Compound, Symmetry, System, Method, Remark, Result, experiment
Zr8Mo4CN3, #164, -, r2SCAN meta-GGA, -, volume 16 Å³ per atom, -
Mn2NiZnAl4, #47, -, GGA-PBE, -, volume 13 Å³ per atom, -
MnFeCo3Ni3, #99, -, GGA-PBEsol, -, density of states within about 0.2 eV of the Fermi level 1.143 states/eV per atom; spin polarisation near the Fermi level -9.26 %; largest spin moment on one atom 2.691 μB, -
Ga5AlN6, R3, "-2.4% biaxial strain in the (0001) plane, other dimensions held", r2SCAN+rVV10, -, "hole mass (harmonic mean over directions) 0.566 m_e; energy relative to the unstrained cell 21.94 meV/atom; mean in-plane stress, positive in tension -13.50 GPa", -
R8 Si, -, -, PET-OMAD-S (machine-learned potential), without LO-TO splitting, highest zone-center phonon frequency 488 cm⁻¹, "Si (diamond cubic, Fd-3m): highest zone-centre phonon = 520 cm⁻¹ (single crystal, micro-Raman)"
YFeO3, R-3, -, PBE+U, doubtful, mean electron effective mass 3.75 electron masses, -
VReS3Se, #156, -, DFT-LDA, -, net magnetic moment 0.0 μB per atom, -
HfTiN2, Pmmn, +1.2% shear strain between [010] and [001], SevenNet-l3i5 (machine-learned potential), -, energy relative to the unstrained cell 0.397 meV/atom; shear stress 0.988 GPa, -
Mg3ZnO4, #47, strained +3.38% in shear between [001] and [100], HSE06@PBE, -, calculated smallest direct gap 5.086 eV, -
Ni3Cu3Sn2, #166, at a pressure of 10 GPa, GGA-PBE, -, density of states within about 0.2 eV of the Fermi level 0.403 states/eV per atom, -
BaVSe3, P63/mmc, spins ferromagnetic, GGA-PBE, -, net magnetic moment 0.2 μB per atom, -
CdHg2STe2, #156, -, MACE-MPA-0 (machine-learned potential), -, volume 34 Å³ per atom, -